DFT results

HfSSe5TiZr (P1)
functional: r²SCAN+D3(BJ)
mean atomic volume: 23.8 A^3/atom

ordered In0.75Ga0.25TeI (P1)
functional: r²SCAN+D3(BJ)
mean atomic volume: 38.5 A^3/atom

CuNiSb (P4/nmm)
functional: HSE06
mean atomic volume: 15.5 A^3/atom

AlAuInSc (Pmmm)
functional: PBEsol
mean atomic volume: 18.5 A^3/atom

As3CuHf2 (P-4m2)
functional: WC
mean atomic volume: 17.7 A^3/atom

O4Pb2Si (I4/mmm)
functional: vdW-DF3-opt2
mean atomic volume: 12.8 A^3/atom
expt.: O4Pb2Si (C2): volume = 16.01 Å³/atom (diffraction)

MoN2V (P312)
functional: TPSS
mean atomic volume: 9.4 A^3/atom

ZnNbF6 (P312)
functional: LDA
mean atomic volume: 11.9 A^3/atom

HfIrSn (F-43m)
functional: PBEsol
mean atomic volume: 20.8 A^3/atom

B2 LiPd
functional: AM05
mean atomic volume: 12.7 A^3/atom
expt.: volume = 13.19 Å³/atom (diffraction)

HfS4Sn (Pnc2)
functional: PBEsol
mean atomic volume: 21.8 A^3/atom

L12 NbRu3, +2% [001] uniaxial strain
functional: PBEsol
mean atomic volume: 14.4 A^3/atom

Hg3PbTe4 (P-43m)
functional: PET-MAD-S 1.6+D3(BJ) (machine-learned potential)
mean atomic volume: 37.9 A^3/atom

CuGaY2 (P4/mmm)
functional: r2SCAN
mean atomic volume: 21.9 A^3/atom

WC-type SZr, biaxial ε∥ = +1%, (10-10) plane
functional: PBEsol
mean atomic volume: 17.5 A^3/atom
expt.: unstrained SZr (P4/nmm): volume = 19.88 Å³/atom (diffraction)

Ti2VPd (P42/mmc)
functional: PBEsol
mean atomic volume: 14.8 A^3/atom

PdAg2I6 (P-31m)
functional: r2SCAN
mean atomic volume: 32.0 A^3/atom

STa (I41md)
functional: PET-MAD-S 1.6 (machine-learned potential)
mean atomic volume: 15.3 A^3/atom

TlO (I4/mmm)
functional: MACE-MPA-0+D3(BJ) (machine-learned potential)
mean atomic volume: 20.7 A^3/atom

AsSe2Tl (R3m)
functional: vdW-DF3-opt1
mean atomic volume: 25.3 A^3/atom
expt.: AsSe2Tl (P21/c): volume = 27.29 Å³/atom (293 K, diffraction)

Sr2CdSb2 (Cmc21)
functional: r2SCAN
mean atomic volume: 34.1 A^3/atom

Pb2SSe2Sn (P-3m1), biaxial ε∥ = +1%, (10-10) plane
functional: vdW-DF2
mean atomic volume: 31.9 A^3/atom

IrTeI (P3m1)
functional: HSE06+D3(BJ)
remark: doubtful: it relaxed to a cell whose proportions differ from the given one's by over 8%
mean atomic volume: 25.0 A^3/atom

ordered Mg0.25Zn0.75SiAs2 (P1)
functional: r2SCAN
mean atomic volume: 22.0 A^3/atom

La2MgY (P4mm), biaxial ε∥ = +1.6%, (001) plane
functional: HSE06
mean atomic volume: 34.0 A^3/atom

CuAu-type AgInS2
functional: CAM-B3LYP
mean atomic volume: 24.9 A^3/atom
expt.: AgInS2 (R-3m): volume = 19.76 Å³/atom (diffraction)

rock-salt CaO (Fm-3m), +2% biaxial strain in the (110) plane
functional: r2SCAN
mean atomic volume: 14.3 A^3/atom
expt.: unstrained CaO (Fm-3m): volume = 13.94 Å³/atom (298 K, diffraction)

AuB (P-3m1)
functional: r2SCAN
mean atomic volume: 13.0 A^3/atom

BaCu2In (Pmma)
functional: SevenNet-l3i5 (machine-learned potential)
mean atomic volume: 23.9 A^3/atom

open-framework Si (Si24) (Cmcm)
functional: PBEsol
mean atomic volume: 21.6 A^3/atom
expt.: Si (Fd-3m): volume = 20.02 Å³/atom (300 K, diffraction)

Ag2In4Sc (P4/mmm)
functional: HISS
mean atomic volume: 22.1 A^3/atom

Ge3La2Pt (Imm2)
functional: PET-OMAD-S (machine-learned potential)
mean atomic volume: 22.5 A^3/atom